Simulation summary

DFT (r2SCAN) gives monoclinic Al2In3SbTe6 (C2/m) (remark: without LO-TO splitting) a highest Γ-point phonon frequency of 226 cm⁻¹.
DFT-PBEsol gives tetragonal Ir2ZrCa (P4/mmm) (biaxial ε∥ = -3%, (001) plane) (remark: without LO-TO splitting) a highest Γ-point phonon frequency of 254 cm⁻¹.
DFT-PBEsol predicts that rhombohedral Ni4CaO8 (R-3m) (-1% strain applied along the [0001] axis) (remark: without LO-TO splitting) has a highest Γ-point phonon frequency of 607 cm⁻¹.
r2SCAN+D3(BJ) gives trigonal beryllium sulfide (P-3m1) (remark: without LO-TO splitting) a highest Γ-point phonon frequency of 600 cm⁻¹.
DFT (r2SCAN) predicts that tetragonal cadmium gallate (P-42m) ((001) biaxial strain, ε∥ = +2.4%, ε⊥ = 0) (remark: without LO-TO splitting) has a highest Γ-point phonon frequency of 661 cm⁻¹.
SevenNet-0 (machine-learned potential) predicts that tetragonal BeCa3N2O (P4/mmm) (remark: without LO-TO splitting) has a highest Γ-point phonon frequency of 1250 cm⁻¹.
Experimentally, ZnS (F-43m) has a highest zone-centre phonon of 276.9 cm⁻¹ (inelastic neutron scattering at room temperature). DFT (r2SCAN) gives wurtzite ZnS (P63mc) (remark: without LO-TO splitting) a highest Γ-point phonon frequency of 339 cm⁻¹.
DFT (r2SCAN) gives tetragonal Hg2SiTe4 (I-42m) (remark: without LO-TO splitting) a highest Γ-point phonon frequency of 354 cm⁻¹.
DFT (r2SCAN) gives orthorhombic Mo3Co (Immm) (+1% uniaxial deformation along [001], cell otherwise fixed) (remark: without LO-TO splitting) a highest Γ-point phonon frequency of 249 cm⁻¹.
Experiment gives unstrained MoTe2 (P63/mmc) a highest zone-centre phonon of 290 cm⁻¹ (micro-Raman). r2SCAN+rVV10 predicts that 2H-molybdenum ditelluride (P63/mmc) (biaxial ε∥ = -3%, (0001) plane) (remark: without LO-TO splitting) has a highest Γ-point phonon frequency of 296 cm⁻¹.
PET-OMat-S (machine-learned potential) gives rhombohedral ordered GeS0.25Se0.25Te0.5 (R3m) (biaxial ε∥ = -1%, (0001) plane) (remark: without LO-TO splitting) a highest Γ-point phonon frequency of 237 cm⁻¹.
DFT (r2SCAN) predicts that La2Pt4ZnAg3 (C222) (+2% biaxial strain in the (100) plane) (remark: without LO-TO splitting) has a highest Γ-point phonon frequency of 176 cm⁻¹.
PET-MAD-S 1.6+D3(BJ) (machine-learned potential) gives rhombohedral ordered In0.75Ga0.25Te0.5Se0.5 (R3m) (sheared by +2.25% between the [1-100] and [11-20] axes) (remark: without LO-TO splitting) a highest Γ-point phonon frequency of 248 cm⁻¹.
rVV10 predicts that rhombohedral ordered GeSe0.5Te0.5 (R3m) (+3% strain applied along the [1-100] axis) (remark: without LO-TO splitting) has a highest Γ-point phonon frequency of 194 cm⁻¹.
HSE06+D3(BJ) gives Zr3S3Se2Te (R3) (remark: without LO-TO splitting) a highest Γ-point phonon frequency of 321 cm⁻¹.
DFT-PBEsol predicts that orthorhombic GaFe2Y2 (Immm) (at the lattice parameters of Y2Ru2Ga) (remark: without LO-TO splitting) has a highest Γ-point phonon frequency of 173 cm⁻¹.
DFT-PBEsol gives rhombohedral Al5GaN5Sb (R3) (remark: without LO-TO splitting) a highest Γ-point phonon frequency of 686 cm⁻¹.
hybrid DFT (HSE06) predicts that B11 AuTi (+1.6% strain applied along the [001] axis) (remark: without LO-TO splitting) has a highest Γ-point phonon frequency of 308 cm⁻¹.
PET-OMAD-S (machine-learned potential) predicts that rhombohedral LiScSe2 (R3m) (remark: without LO-TO splitting) has a highest Γ-point phonon frequency of 413 cm⁻¹.
PET-OMAD-S (machine-learned potential) gives rhombohedral ordered Hg0.2Cd0.8S0.2Se0.8 (R3m) (remark: without LO-TO splitting) a highest Γ-point phonon frequency of 271 cm⁻¹.
DFT (r2SCAN) predicts that orthorhombic CuLaSr (Cmcm) (remark: without LO-TO splitting) has a highest Γ-point phonon frequency of 131 cm⁻¹.
r2SCAN+D3(BJ) gives monoclinic InTlRbCsO4 (P2/m) (remark: without LO-TO splitting) a highest Γ-point phonon frequency of 478 cm⁻¹.
PET-MAD-S 1.6 (machine-learned potential) gives monoclinic Sn2MoZrS8 (C2/m) (remark: without LO-TO splitting) a highest Γ-point phonon frequency of 350 cm⁻¹.
PET-MAD-S 1.6 (machine-learned potential) predicts that cubic Si4GeC3 (P-43m) (remark: without LO-TO splitting) has a highest Γ-point phonon frequency of 704 cm⁻¹.